| formula | symmetry | system | theory | remark | result | expt. |
|---|---|---|---|---|---|---|
| GaAlO3 | R3m | - | PBE | - | lowest optical phonon at the zone centre (negative if imaginary) 170.2 cm⁻¹ | - |
| Zr₂TiHfO₈ | No. 121 | +2.25% biaxial strain in the (001) plane | r²SCAN | - | energy relative to the unstrained cell 17.52 meV/atom; mean in-plane stress, positive in tension 10.98 GPa | - |
| lanthanum copper oxyselenide (LaCuOSe) | No. 129 | -1% biaxial strain in the (110) plane | PBE | - | energy relative to the unstrained cell 1.658 meV/atom | - |
| YSc₂N₃ | No. 164 | - | PBEsol | - | lowest optical phonon at the zone centre (negative if imaginary) 152.7 cm⁻¹ | - |
| YSc2InN4 | Pmm2 | +1% biaxial strain in the (001) plane | rSCAN | - | calculated smallest direct gap 1.142 eV | - |
| rock-salt magnesium selenide | - | - | HSE06@PBE | - | calculated band gap 2.71 eV | MgSe (zinc blende, F-43m): band gap 4.05 eV (300 K) |
| NaKH₂Te₂ | No. 6 | +3.6% uniaxial strain along [010], other dimensions held | WC | - | hole mass (harmonic mean over directions) 0.533 m_e; energy relative to the unstrained cell 2.516 meV/atom; uniaxial stress, positive in tension 0.771 GPa | - |
| NbTaS₄ | No. 187 | +2.4% biaxial strain in the (0001) plane, other dimensions held | rVV10 | without LO-TO splitting | highest zone-center phonon 371 cm⁻¹ | - |
| Zr4Al3C6 | P63/mmc | - | PBEsol | - | volume 12.1 Å³ per atom | - |
| Ga₃InP₃As | No. 8 | -1% biaxial strain in the (001) plane | PBEsol | - | electron effective mass 0.09 electron masses | - |
| ZrTa3Si4 | Pmm2 | - | PET-OMat-S (machine-learned potential) | without LO-TO splitting | highest zone-center phonon 393 cm⁻¹ | - |
| Pb₃RbCs₂I₉ | No. 164 | - | PET-OMAD-S (machine-learned potential) | - | formation energy -1.10 eV per atom | - |
| GaSc3N4 | P-6m2 | - | PBE | - | volume 13.1 Å³ per atom | - |
| HgY | No. 221 | +2% biaxial strain in the (001) plane | vdW-DF-cx | - | density of states within about 0.2 eV of the Fermi level 1.136 states/eV per atom; mean Fermi velocity 3.175 10⁵ m/s; energy relative to the unstrained cell 5.054 meV/atom; mean in-plane stress, positive in tension 1.383 GPa | - |
| Ag | Fm-3m | - | r²SCAN | - | bulk modulus 104 GPa | bulk modulus 100.7 GPa (fcc) |
| TaSi₄C₃Ge₂ | No. 156 | at 0.5 GPa | r²SCAN | - | density of states within about 0.2 eV of the Fermi level 0.273 states/eV per atom | - |
| Al₂CuRuNi₂ | No. 115 | at 10 GPa | TPSS | - | density of states within about 0.2 eV of the Fermi level 0.766 states/eV per atom | - |
| CuAu-ordered GaInSb₂ | - | - | B3LYP | doubtful: the run may have ended in a false, metastable or unconverged electronic or spin state | calculated band gap 0.43 eV | Ga0.5In0.5Sb (alloy, F-43m): band gap 0.43 eV |
| Ge₂P₂Te | - | two-dimensional crystal, -1.2% biaxial strain in its plane | LDA | without LO-TO splitting | highest zone-center phonon 382 cm⁻¹ | - |
| Pb₃C₂Ge | No. 156 | +0.75% biaxial strain in the (0001) plane | PBE | - | volume 23.9 Å³ per atom | - |
| Zn₆MgO₇ | No. 8 | +1.5% biaxial strain in the (001) plane | rigid-ion Morse (force field) | - | volume 11.8 Å³ per atom | - |
| AlVO4 | P63mc | on the lattice of AlPO4 | PBE | - | mean distance to the nearest neighbour 1.635 Å; mean distance from the V site to its 4 nearest neighbours 1.633 Å | - |
| WSSe | No. 156 | - | PBE+D3(BJ) | - | hole mass (harmonic mean over directions) 0.730 m_e | - |
| RuZrPb₂O₆ | No. 225 | at 8 GPa | HSE06 | - | calculated band gap 0.00 eV | - |
| AlVO₃ | No. 161 | spins alternating (10-10) planes | PBE | - | volume 9.5 Å³ per atom | - |
| MoSiC₂ | No. 160 | - | PBEsol | - | density of states within about 0.2 eV of the Fermi level 0.400 states/eV per atom; mean Fermi velocity 3.074 10⁵ m/s | - |
| AuGa3 | Pm-3n | - | r2SCAN+SOC | doubtful | density of states within about 0.2 eV of the Fermi level 0.415 states/eV per atom | - |
| VFe | Pm-3m | on the lattice of VRu | PBEsol | doubtful | bulk modulus 93 GPa | unstrained VFe (Pm-3m): bulk modulus 176 GPa (ultrasonic pulse-echo) |
| Al3InP4 | Amm2 | - | GW (G₀W₀@PBEsol) | - | calculated band gap 2.05 eV | - |
| manganese dioxide (MnO₂) | No. 102 | +0.5% uniaxial strain along [110] | PBE0 | - | largest spin moment on one atom 2.536 μB | unstrained MnO2 (rutile, P42/mnm): ordered moment 2.34 μB (for Mn, neutron scattering) |
| GaB₄N₃P₂ | No. 160 | - | r2SCAN+rVV10 | doubtful: the gap is so narrow that the bands may be inverted | electron effective mass 0.43 electron masses | - |
| TiGe | No. 194 | - | LDA | - | density of states within about 0.2 eV of the Fermi level 0.265 states/eV per atom | - |